First-principles data

Compound; Space group; System; experiment; Functional; Remark; Volume [Å³ per atom]
Bi2Se3; C2/m; -; Bi2Se3 (R-3m): volume 28.38 Å³/atom (diffraction); rev-vdW-DF2; -; 28
HgCoC4N4Se4; I-4; -1.6% equibiaxial strain in (001); unstrained HgCoC4N4Se4 (I-4): volume 21.00 Å³/atom (213 K, diffraction); r²SCAN; doubtful: it relaxed to a cell whose proportions differ from the given one's by over 8%; 22
HfPd9Sn2; P4/mmm; -; -; BEEF-vdW; -; 17
FePt2Ni; P4/mmm; -; -; GGA-PBEsol; -; 13